Simulation summary

Experiment gives KI (Fm-3m) an electronic permittivity of 2.7 (cubic). When NaCl-type KI is calculated with PBE+D3, the electronic permittivity is 2.91. We ran HSE on kotoite-type Ni$_3$(BO$_3$)$_2$ (r2SCAN+D3 geometry) (remark: on the structure from r²SCAN+D3) and found that its electronic permittivity is 3.62. As measured, GeS (Pnma) has an electronic permittivity of 14.8 (along c). We ran GGA-PBE on orthorhombic GeS in Pnma and found that its electronic permittivity is 11.2. When BiSbTeSe2 (alloy, R-3m) is measured, the electronic permittivity is 35 (in the basal plane, infrared reflectance and interference fringes). We ran BLYP on BiSbTeSe$_2$ in R3m, no. 160 (remark: it relaxed far from the starting structure) and found that its electronic permittivity is 11.1. We ran revPBE on Ag$_6$Mo$_{10}$O$_{33}$ in P$\bar{1}$, no. 2 (remark: it relaxed far from the starting structure) and found that its electronic permittivity is 3.38. We ran HSE on wolframite-type MnMoO$_4$ and found that its electronic permittivity is 5.18. In experiments on NaBr (Fm-3m), the electronic permittivity is 2.59. We ran HSEsol on rock-salt NaBr in Fm-3m and found that its electronic permittivity is 2.76. In the lab, Y3Fe5O12 (Ia-3d) shows an electronic permittivity of 4.84 (garnet). We ran HSE on Y3Fe5O12 in Ia-3d (on the r2SCAN structure) (remark: on the structure from r²SCAN) and found that its electronic permittivity is 4.60. When trirutile CoTa$_2$O$_6$ is calculated with PBE+U, the electronic permittivity is 5.70. We ran DFT-LDA on KClO4 in Pnma and found that its electronic permittivity is 2.43. When sanbornite (BaSi$_2$O$_5$) is calculated with revPBE, the electronic permittivity is 2.68. When Ba2GdNbO6 in I4/m is calculated with DFT-LDA, the electronic permittivity is 5.08.